Computed values

When InAl2PAs2 (space group I-4m2) is calculated with GGA-PBEsol, the effective mass of electrons is 0.11 mₑ.

We ran OFR2 on Cd3HgSeTe3 (space group Pmm2) and found that its calculated smallest valence-to-conduction band gap at the same k-point is 0.372 eV.

When ordered In0.125Ga0.875Se0.75S0.25 (space group P3m1) (+1% uniaxial deformation along [11-20]) is calculated with r2SCAN+D3(BJ)-ATM, the energy relative to the unstrained structure is 0.689 meV/atom and the uniaxial stress σ (positive in tension) is 0.882 GPa.

We ran GGA-PBEsol on PbZn4S3Se2 (space group C2/m) and found that its mean atomic volume is 19.1 A^3/atom.

When ordered Hf0.75Zr0.25N (space group Pmmm) is calculated with AM05, the density of states N(E) averaged over approximately EF ± 0.2 eV is 0.294 states/eV per atom.

When YRuAl intermetallic (space group P-62m) is calculated with TM, the mean atomic volume is 18.6 A^3/atom.

When Ga2AlTe3 (gallium aluminum telluride) (space group C2/m) (+2.4% uniaxial deformation along [010]) is calculated with r2SCAN+D3(BJ)+SOC, the calculated energy gap is 1.33 eV.

When CaAl2La (space group Fm-3m) is calculated with GGA-PBEsol, the incompressibility is 47 GPa.

We ran PET-OMat-S+D3(BJ) (machine-learned potential) on La5LiS8 (space group I-4) (remark: without LO-TO splitting) and found that its highest Γ-point phonon frequency is 291 cm-1.

We ran optPBE-vdW on BeGeP2 (space group I-42d) and found that its mean atomic volume is 18.0 A^3/atom.

When ε-InSe (space group P-6m2) is calculated with M06-HF, the calculated energy gap is 5.88 eV. Experiment gives InSe (P-6m2) a band gap of 1.31 eV (4 K, near-band-edge photoluminescence peak).

We ran GGA-PBEsol on TaWNi (space group Ima2) and found that its mean atomic volume is 14.5 A^3/atom.

When SrSiF6 (space group Fm-3m) (with the lattice vectors of SrTiF6) is calculated with r2SCAN meta-GGA, the lowest ω_opt(Γ) (< 0 if imaginary) is 81.64 cm-1, the average ε∞ is 1.672, the n∞ (orientational average) is 1.293 and the Δn (ne − no) is 0.000.

When NaLuO2 (sodium lutetium oxide) (space group P63/mmc) (at 2 gigapascals) is calculated with N12, the lowest ω_opt(Γ) (< 0 if imaginary) is 38.47 cm-1, the average ε∞ is 3.457, the n∞ (orientational average) is 1.859 and the Δn (ne − no) is -0.228.

When TiV3 intermetallic (space group P4/nmm) is calculated with HSE06 hybrid DFT, the mean atomic volume is 14.1 A^3/atom.

We ran evGW0@r2SCAN on CdPb2S3 (cadmium lead sulfide) (space group Immm) (+1.6% (001) biaxial strain) and found that its calculated smallest valence-to-conduction band gap at the same k-point is 1.800 eV.

We ran r2SCAN meta-GGA on YbWO4 (ytterbium tungsten oxide) (space group Cmmm) and found that its density of states N(E) averaged over approximately EF ± 0.2 eV is 1.807 states/eV per atom, its shear modulus (VRH average) is 70.07 GPa, its VRH-averaged elastic modulus E is 185.2 GPa, its Hill-averaged Poisson ratio is 0.321, its longitudinal acoustic velocity (polycrystalline average) is 5.407 km s⁻¹ and its shear sound speed (polycrystalline) is 2.774 km s⁻¹.

When SrMg2InZn intermetallic (space group I4mm) is calculated with MS-B86bl (remark: doubtful: it includes the strain energy of another functional's geometry), the formation energy from the elements is -0.23 eV atom⁻¹.

We ran GGA-PBEsol on CaLuGaSi (calcium lutetium gallium silicide) (space group Amm2) and found that its incompressibility is 67 GPa.

When Cd6Te5Se (space group Cm) is calculated with MACE-MPA-0 (machine-learned potential) (remark: without LO-TO splitting), the highest Γ-point phonon frequency is 160 cm-1.

When Sr5Te3SSe (space group Cm) is calculated with GGA-PBEsol, the reciprocal of the direction-averaged inverse hole effective mass is 0.377 mₑ, the shear modulus (VRH average) is 24.97 GPa, the VRH-averaged elastic modulus E is 61.94 GPa, the largest normal-mode wavenumber at the simulation cell's Brillouin-zone center is 186.4 cm-1, the excess enthalpy over a mechanical mixture of C2/m Sr5S4Se and C2/m Sr5Te4Se is 21.09 meV/atom and the Hill-averaged Poisson ratio is 0.240.

We ran HSE06+D3 on Y4Se3SCl4 (space group Fmm2) and found that its calculated density is 3.697 g/cm³, its avg. NN distance rNN is 2.701 angstrom, its a-axis lattice constant is 8.055 angstrom, its lattice parameter b is 11.08 angstrom, its length of lattice vector c is 15.42 angstrom and its mean interatomic distance between sulfur and its 4 nearest neighbouring atoms is 2.747 angstrom.

We ran PET-OMat-S (machine-learned potential) on Mn2GaB6 (manganese gallium boride) (space group R-3m) and found that its incompressibility is 195 GPa.

We ran r2SCAN meta-GGA on HfV2C (hafnium vanadium carbide) (space group Cmmm) and found that its density of states N(E) averaged over approximately EF ± 0.2 eV is 0.709 states/eV per atom, its average electron speed at the Fermi level is 3.010 10⁵ m/s, its direction-averaged Drude plasma frequency is 4.040 eV and its ρ0λ averaged over transport directions is 11.62 10⁻¹⁶ Ω m².